{"compound": "SnSi6C7", "space_group": "R3m", "method": "rVV10", "remark": "doubtful: it includes the strain energy of another functional's geometry", "formation energy [eV/atom]": -0.01}
{"compound": "WAlInO6", "space_group": "P-31c", "system": "+3% equibiaxial strain in (0001)", "method": "r2SCAN", "volume per atom [Å^3/atom]": 11.3}
{"compound": "Co2MoTi3", "space_group": "Fmm2", "method": "PBEsol", "lowest zone-center optical phonon frequency (negative if imaginary) [cm^-1]": 121.9}
{"compound": "RbCs3Te2", "space_group": "P-4m2", "system": "at a pressure of 0.5 GPa", "method": "LDA", "lowest zone-center optical phonon frequency (negative if imaginary) [cm^-1]": 35.25, "mean clamped-ion dielectric constant": 3.842, "orientationally averaged refractive index in the long-wavelength limit": 1.960, "double refraction (n_e − n_o)": 0.001}
{"compound": "Mo2YLaN6", "space_group": "Pm", "system": "uniaxial strain ∥ [001]: -1.2%", "method": "PBEsol", "remark": "doubtful", "mean clamped-ion dielectric constant": 8.104, "orientationally averaged refractive index in the long-wavelength limit": 2.847}
{"compound": "ZnCu2SiSe2Te2", "space_group": "Fmm2", "method": "r2SCAN", "average electron effective mass [m0]": 0.23}
{"compound": "Cu3BaO4", "space_group": "Cmmm", "system": "uniaxial strain ∥ [001]: +3%", "method": "r2SCAN", "remark": "doubtful: two programs disagree under PBEsol", "d_max from Cu to its first coordination shell [Å]": 1.932}
{"compound": "GaAlMg3O6", "space_group": "R3m", "method": "PBEsol", "theoretical lowest direct bandgap [eV]": 3.038}
{"compound": "Ga3BP4", "space_group": "R3m", "method": "HSE06", "formation energy [eV/atom]": -0.31}
{"compound": "GaInS3", "space_group": "Cmc2_1", "method": "DD-RSH-CAM", "theoretical VBM–CBM gap [eV]": 3.20, "expt.": "GaInS3 (P61): band gap = 2.73 eV (imaging spectroscopic ellipsometry)"}
{"compound": "Al5Nb3", "space_group": "Fmm2", "method": "PBEsol", "formation energy [eV/atom]": -0.16}
{"compound": "hexagonal zinc telluride", "space_group": "P6_3mc", "system": "+0.75% equibiaxial strain in (10-10)", "method": "PBEsol", "remark": "without LO-TO splitting", "maximum zone-center phonon frequency (no LO-TO splitting) [cm^-1]": 181, "expt.": "unstrained ZnTe (zinc blende, F-43m): highest zone-centre phonon = 177 cm⁻¹ (single crystal, 300 K, off-resonance Raman)"}
{"compound": "GaMn5", "space_group": "Cmmm", "method": "PBEsol", "lowest zone-center optical phonon frequency (negative if imaginary) [cm^-1]": 180.5}
{"compound": "Tl2BaS2Se2", "space_group": "Cccm", "method": "r²SCAN0", "theoretical lowest direct bandgap [eV]": 3.041}
{"compound": "CdSr2O3", "space_group": "I4/mmm", "system": "at a pressure of 4 GPa", "method": "HSE06", "theoretical VBM–CBM gap [eV]": 3.01}
{"compound": "InBa3O", "space_group": "Pm-3m", "method": "LDA+U", "lowest zone-center optical phonon frequency (negative if imaginary) [cm^-1]": 25.82}
{"compound": "RhY2Mg", "space_group": "P4/mmm", "method": "LAK", "DOS near E_F (about ±0.2 eV) [states/eV per atom]": 0.726}
{"compound": "Mn2Ge", "space_group": "P63/mmc", "system": "+1% biaxial strain in the (0001) plane", "method": "PBEsol", "DOS near E_F (about ±0.2 eV) [states/eV per atom]": 0.927, "near-E_F spin polarization [%]": -17.26, "maximum spin magnetic moment on a single atom [μ_B]": 2.256, "E_strain [meV/atom]": 3.173, "mean biaxial stress (tension positive) [GPa]": 4.269}
{"compound": "AlRu2Sc2", "space_group": "Immm", "method": "OFR2", "DOS near E_F (about ±0.2 eV) [states/eV per atom]": 0.676}
{"compound": "YZrSn2", "space_group": "Pm", "method": "HSE06", "theoretical VBM–CBM gap [eV]": 0.00}
{"compound": "Mg7ZnGe4", "space_group": "P-43m", "method": "r2SCAN", "remark": "doubtful: the cell and its end members may not have kept one structure", "ΔE_mix vs. Fm-3m Mg2Ge and Fm-3m Zn2Ge [meV/atom]": 7.557}
{"compound": "Mg4CsPAs2", "space_group": "P4/mmm", "method": "PBEsol", "compression modulus [GPa]": 30}
{"compound": "SnLaMg", "space_group": "I4/mmm", "method": "MS-PBEl", "theoretical VBM–CBM gap [eV]": 0.00}
{"compound": "Sr2In2O5", "space_group": "I-42m", "method": "r2SCAN", "remark": "without LO-TO splitting", "maximum zone-center phonon frequency (no LO-TO splitting) [cm^-1]": 664}